{"compound": "Ba2TiSnO6", "space_group": "P4/mmm", "system": "at 6 GPa", "method": "GGA-PBE", "lattice constant a [Å]": 4.055, "lattice constant c [Å]": 8.073, "density [g/cm³]": 6.721, "mean distance to the nearest neighbour [Å]": 2.160, "shortest distance from Sn to its first shell of neighbours [Å]": 2.027, "longest distance from Sn to its first shell of neighbours [Å]": 2.094}
{"compound": "wurtzite CuH", "system": "(10-10) biaxial strain, ε = +2%", "measured": "unstrained CuH (P63mc): density = 6.38 g/cm³ (298 K); unstrained CuH (wurtzite, P63mc): a = 2.893, c = 4.614 Å", "method": "GGA-PBEsol", "lattice constant c [Å]": 4.589, "density [g/cm³]": 6.769, "mean distance to the nearest neighbour [Å]": 1.716, "shortest distance from H to its first shell of neighbours [Å]": 1.716, "longest distance from H to its first shell of neighbours [Å]": 1.735, "strain normal to the (10-10) plane [%]": -2.321}
{"compound": "WIr", "space_group": "#221", "measured": "WIr (Pmma): volume = 14.78 Å³/atom (diffraction)", "method": "GGA-PBE", "volume [Å³/atom]": 16}
{"compound": "cubic GeTe", "measured": "volume = 27.27 Å³/atom (diffraction)", "method": "GGA-PBE", "volume [Å³/atom]": 27}
{"compound": "Ba3SnTi2O9", "space_group": "P4/mmm", "system": "-0.8% uniaxial strain along [001]", "method": "GGA-PBE", "mean transverse strain [%]": 0.213}
{"compound": "ordered In0.5Al0.5P0.5As0.5", "space_group": "#156", "system": "(0001) biaxial strain, ε = -0.5%", "method": "GFN1-xTB (tight binding)", "volume [Å³/atom]": 24}
{"compound": "YNbO4", "space_group": "P2/c", "system": "+2% biaxial strain in the (010) plane, other dimensions held", "measured": "unstrained YNbO4 (C2/c): band gap = 4.4 eV (transmittance)", "method": "GGA-PBEsol", "calculated smallest direct gap [eV]": 3.672}
{"compound": "Y3GaO6", "space_group": "#36", "system": "+1% axial strain in the [001] direction", "method": "MACE-MPA-0+D3(BJ) (machine-learned potential)", "volume [Å³/atom]": 13}
{"compound": "ordered In0.5Ga0.5Se", "space_group": "#160", "method": "PBE+D3(BJ)", "formation energy [eV/atom]": -0.5}
{"compound": "SrPtZn", "space_group": "#46", "system": "(001) biaxial strain, ε = -1.6%", "method": "LDA", "calculated band gap [eV]": 0.0}
{"compound": "ordered Sc0.25Ga0.25Al0.5N", "space_group": "#6", "system": "(010) biaxial strain, ε∥ = +4.5%, ε⊥ = 0", "method": "r²SCAN", "remark": "without LO-TO splitting", "highest zone-center phonon frequency [cm-1]": 671}
{"compound": "ZnSiN2", "space_group": "R3m", "method": "PBE+D2", "calculated band gap [eV]": 0.7}
{"compound": "PrNi6Sn4Si2", "space_group": "#191", "method": "GGA-PBE", "lattice constant a [Å]": 5.299, "lattice constant c [Å]": 8.533}
{"compound": "GaYN2", "space_group": "#123", "method": "PET-MAD-S 1.6 (machine-learned potential)", "lowest optical phonon at the zone centre (negative if imaginary) [cm⁻¹]": -246.1}
{"compound": "Mg2Zn3CdO6", "space_group": "#8", "system": "+1.5% axial strain in the [010] direction", "method": "GGA-PBEsol", "volume [Å³/atom]": 13}
{"compound": "cubic Na2WO4", "system": "under uniaxial strain of -4.5% in the [111] direction, other dimensions fixed", "method": "GGA-PBEsol", "mean distance to the nearest neighbour [Å]": 1.934, "shortest distance from W to its first shell of neighbours [Å]": 1.781, "longest distance from W to its first shell of neighbours [Å]": 1.784}
{"compound": "TiTaC2", "space_group": "#12", "system": "+1.5% axial strain in the [001] direction", "method": "r²SCAN", "calculated band gap [eV]": 0.0}
{"compound": "TiWSi", "space_group": "#189", "method": "GGA-PBEsol", "density [g/cm³]": 9.731, "mean distance to the nearest neighbour [Å]": 2.543, "lattice constant a [Å]": 6.878, "lattice constant c [Å]": 3.246, "mean distance from the W site to its 12 nearest neighbours [Å]": 2.799}
{"compound": "BaAg2Pb", "space_group": "#166", "system": "-2% axial strain in the [0001] direction", "method": "GGA-PBE", "density of states within about 0.2 eV of the Fermi level [states/eV per atom]": 0.308, "mean Fermi velocity [10⁵ m/s]": 6.953, "uniaxial stress, positive in tension [GPa]": -0.672}
{"compound": "wurtzite CuCl", "space_group": "#186", "system": "(0001) biaxial strain, ε = +1%", "method": "GGA-PBE", "strain normal to the (0001) plane [%]": -0.993}
{"compound": "SnS2", "space_group": "#87", "system": "-1.5% axial strain in the [001] direction", "method": "GGA-PBEsol", "mean electron effective mass [m_e]": 0.17}
{"compound": "B2NP", "space_group": "#187", "method": "r²SCAN", "remark": "doubtful: it includes the strain energy of another functional's geometry", "formation energy [eV/atom]": 0.1}
{"compound": "PbBe4SSe4", "space_group": "#44", "method": "PET-MAD-S 1.6 (machine-learned potential)", "lowest optical phonon at the zone centre (negative if imaginary) [cm⁻¹]": 23.57}
{"compound": "ZrGeN2", "space_group": "#166", "method": "LDA", "remark": "doubtful: it includes the strain energy of another functional's geometry", "formation energy [eV/atom]": -0.9}